DFT results

Ti6Ni3AgAl2 in I4mm / GAM (remark: doubtful: it includes the strain energy of another functional's geometry) / energy of mixing from Ti3Ni2Al and Ti3Ag2Al in the P4/mmm structure: 46.60 meV/atom
Fe2Co3Si3 in Amm2 / DFT (PBEsol) / magnetic moment: 0.2 μB per atom
ordered RbSr0.5Ca0.5As in P-4m2, #115 / hybrid DFT (HSE06) / calculated widest gap near the Fermi level: 1.730 eV / calculated gap between filled and empty levels: 1.730 eV
CrCuAl in P4/nmm, #129 / MS-PBEl / calculated band gap: 0.0 eV
BaAgGaGe2 in I-4m2, (100) surface, 9.2 Å film / TM / work function: 3.4 eV
PtSi2(110) slab in Pnnm, #58, thickness t = 12.3 Å / DFT (LDA) (remark: doubtful: it includes the strain energy of another functional's geometry) / surface energy: 1.5 J/m²
Cu2HgSiSe2Te2(110) slab in Fmm2, #42, thickness t = 11.8 Å / DFT (PBEsol) / surface energy: 0.5 J/m²
TiTa5Al2C4 in P-3m1, Si substituting for C (next to 3 Ta and 3 Ti), 6.25% Si / N12 / density of states within about 0.4 eV of the Fermi level: 0.270 states/eV per atom
Pt9In2Bi in P4/mmm, #123, As_Bi, 1-in-4 replacement / DFT (PBEsol) / substitution energy: 0.1 eV
Ca3Sn in P6_3/mmc, #194, neutral Sn_i, 24-atom supercell / hybrid DFT (HSE06) / density of states within about 0.4 eV of the Fermi level: 0.231 states/eV per atom
delafossite ScCuO2 in R-3m, Ge substituting for Cu, 1 in 7 / r²SCAN+rVV10 / calculated widest gap near the Fermi level: 1.257 eV / calculated gap between filled and empty levels: 0.000 eV; vs experimental value: undoped ScCuO2 (3-layer polytype, R-3m): optical gap = 3.88 eV (powder, UV-vis absorption spectra)
Mg2Al4Si5O18 in Cccm, neutral Al vacancy (site 2 of 2), 58-atom cell / TASK / net spin moment of the cell: 3 μB / largest spin moment on one atom: 0.756 μB
Zr2S3(010) slab in C2/m, #12, thickness t = 16.1 Å / r²SCAN+SOC / density of states within about 0.2 eV of the Fermi level: 0.412 states/eV per atom
AuSnInSe3(110) slab in Cmcm, #63, thickness t = 11.5 Å / HISS+SOC / calculated band gap: 1.1 eV
Hf2Mo4CN5 in C2, neutral Mo vacancy (site 2 of 2), 36-atom cell / DFT (PBEsol) / density of states within about 0.4 eV of the Fermi level: 0.341 states/eV per atom
SrCaPdGa in C2, #5, Ge_Ga, 1-in-7 replacement / DFT (r2SCAN) / lattice constant a: 4.415 Å / lattice constant b: 11.36 Å / lattice constant c: 4.399 Å / mean distance from the doped site to its 2 nearest neighbours: 2.569 Å / change in volume per atom: -0.465 %
CsLuTe2(11-20) slab in P6_3/mmc, #194, thickness t = 8.8 Å / DFT (PBEsol) / ionization energy: 4.3 eV
Ni3B in Cmcm, Co substituting for Ni (14-fold site), 1 in 18 / DFT (r2SCAN) / density of states within about 0.4 eV of the Fermi level: 0.784 states/eV per atom / spin polarisation near the Fermi level: -11.71 % / net spin moment of the cell: 2.299 μB / largest spin moment on one atom: 1.702 μB
Ag7Al in I4/mmm, #139 / DFT (r2SCAN) / volume: 17 Å³ per atom
Fe4Ni3 in R3m, (11-20) surface, 6.2 Å film / DFT (r2SCAN) / magnetic moment: 2.0 μB per atom
ordered Ga0.5Al0.5As0.5Sb0.5(100) slab in Pmm2, #25, thickness t = 10.5 Å / DFT (LDA) (remark: doubtful: it includes the strain energy of another functional's geometry) / surface energy: 0.7 J/m²
ZrNbNiP in P2_1/m, #11 / DFT (PBEsol) / volume: 15 Å³ per atom
CaFeC, (100) film, about 12 Å thick (on the ordered crystal's own axes) / DFT (PBEsol) / lattice constant a: 3.424 Å / lattice constant b: 7.979 Å / mean distance to the nearest neighbour: 2.178 Å / height between the outermost atoms: 10.30 Å
Y2ZrInO in P4/mmm, #123, neutral V_Y, 30-atom supercell / DFT (r2SCAN) / density of states within about 0.4 eV of the Fermi level: 0.637 states/eV per atom
CaZrO3(010) slab in Cmcm, #63, thickness t = 20.7 Å / DFT (PBEsol) / ionization energy: 3.1 eV
MoAl5 in R-3c, #167, W_Mo, 1-in-8 replacement / hybrid DFT (HSE06) / density of states within about 0.4 eV of the Fermi level: 0.208 states/eV per atom
PdNi5 in P-3m1, #164 / vdW-DF2 / density of states within about 0.2 eV of the Fermi level: 1.605 states/eV per atom / spin polarisation near the Fermi level: -78.26 % / largest spin moment on one atom: 0.675 μB
PdGeS3 in Cmc21, sheet, 2 layers / rev-vdW-DF2 / electron affinity: 5.0 eV
MnAlSi(001) slab in P4/nmm, #129, thickness t = 22.8 Å / hybrid DFT (HSE06) / density of states within about 0.2 eV of the Fermi level: 0.287 states/eV per atom / spin polarisation near the Fermi level: 7.99 % / largest spin moment on one atom: 3.328 μB
La2Pd3Zn6 in P-62m, (10-10) surface, 6.6 Å film / HISS (remark: doubtful: it includes the strain energy of another functional's geometry) / surface energy: 1.1 J/m²
RbKAuSb in Ama2, #40, neutral H_i, 32-atom supercell / DFT (PBEsol) (remark: doubtful) / net spin moment of the cell: 0.490 μB / largest spin moment on one atom: 0.046 μB
Nb6SnS8 in P-3, #147, I_S (6-fold site), 1-in-16 replacement / hybrid DFT (HSE06) / substitution energy: 3.7 eV